Benchmark for Sc11Os4 (Fm-3m)

Volume: expt.: 19.80 Å³/atom (diffraction) | calculated: r2SCAN 19.75 Å³/atom